optB86b-vdW run on Th3Si2 (P4/mbm) finished: magnetization M = 0.00 μB per atom
MACE-MPA-0 (a learned potential that was trained on PBE), at its own relaxed structure and not DFT's run on RhPb (P6/mmm, No. 191) finished: E_f = -0.06 eV per atom; vs measured: formation enthalpy = -33 kJ/mol (high-temperature direct synthesis calorimetry)
HSE06 run on Ba5Nb4O15 (P-3m1) finished: εs = 104.0; vs measured: static permittivity = 40 (ceramic, at 16 GHz)
HSE06 run on inverse spinel Fe2TiO4 (Imma, No. 74) finished: cell parameter a = 5.863 Å, lattice parameter b = 5.952 Å, lattice parameter c = 8.881 Å